nickel phosphide Ni2P [Fm-3m] by PET-OMat-S (machine-learned potential) (remark: without LO-TO splitting) -> highest phonon wavenumber at q = 0 (without LO–TO splitting) 351 1/cm
ordered In0.4Al0.6As [I-4m2], under 2 GPa by PET-MAD-S 1.6 (machine-learned potential) (remark: without LO-TO splitting) -> highest phonon wavenumber at q = 0 (without LO–TO splitting) 389 1/cm
SrSbBiO6 [P312] by DFT (r2SCAN) (remark: without LO-TO splitting) -> highest phonon wavenumber at q = 0 (without LO–TO splitting) 643 1/cm
3R-MoSe2 by r2SCAN+D3(BJ) (remark: without LO-TO splitting) -> highest phonon wavenumber at q = 0 (without LO–TO splitting) 354 1/cm; vs measured: MoSe2 (bilayer, P63/mmc): highest zone-centre phonon = 354 cm⁻¹ (few layers, 2 layers, 4 K, near-resonant Raman)
TiPt2Se4Te2 [P-3m1], +2% uniaxial strain along [11-20], other dimensions held by r2SCAN+D3(BJ) (remark: without LO-TO splitting) -> highest phonon wavenumber at q = 0 (without LO–TO splitting) 269 1/cm
PbSnTeSe [P21/m], sheared by +3.6% between the [100] and [010] axes by PET-OMat-S (machine-learned potential) (remark: without LO-TO splitting) -> highest phonon wavenumber at q = 0 (without LO–TO splitting) 121 1/cm
hafnium carbide Hf5C [R-3m] by rVV10 (remark: without LO-TO splitting) -> highest phonon wavenumber at q = 0 (without LO–TO splitting) 577 1/cm
Sr2SeH2 [I4/mmm], sheared by +4.5% between the [110] and [001] axes by DFT-PBEsol (remark: without LO-TO splitting) -> highest phonon wavenumber at q = 0 (without LO–TO splitting) 931 1/cm
ordered Ga0.75Al0.25As0.5Sb0.5 [Pmm2] by MACE-MPA-0 (machine-learned potential) (remark: without LO-TO splitting) -> highest phonon wavenumber at q = 0 (without LO–TO splitting) 311 1/cm
ordered PbZr0.5Ti0.5O3 [Cm], -3% biaxial strain parallel to (010) by MACE-MPA-0 (machine-learned potential) (remark: doubtful; without LO-TO splitting) -> highest phonon wavenumber at q = 0 (without LO–TO splitting) 765 1/cm
rubidium cesium mercury telluride RbCsHgTe [F-43m] by DFT-PBEsol (remark: without LO-TO splitting) -> highest phonon wavenumber at q = 0 (without LO–TO splitting) 78 1/cm
intermetallic Ir2CoAl3 [P4/mmm] by DFT (r2SCAN) (remark: without LO-TO splitting) -> highest phonon wavenumber at q = 0 (without LO–TO splitting) 439 1/cm
tin germanide SnGe5 [P3m1], under 4.5 GPa by DFT (LDA) (remark: without LO-TO splitting) -> highest phonon wavenumber at q = 0 (without LO–TO splitting) 301 1/cm
HfSc3Ta4Ga4 [I4mm], -1.5% uniaxial strain along [100] by SevenNet-0 (machine-learned potential) (remark: without LO-TO splitting) -> highest phonon wavenumber at q = 0 (without LO–TO splitting) 197 1/cm
Sr2CN2F2 [P-3m1], -1% [1-100] uniaxial strain by DFT (r2SCAN) (remark: without LO-TO splitting) -> highest phonon wavenumber at q = 0 (without LO–TO splitting) 2123 1/cm
intermetallic Nb4CuGa [I422] by DFT (r2SCAN) (remark: without LO-TO splitting) -> highest phonon wavenumber at q = 0 (without LO–TO splitting) 285 1/cm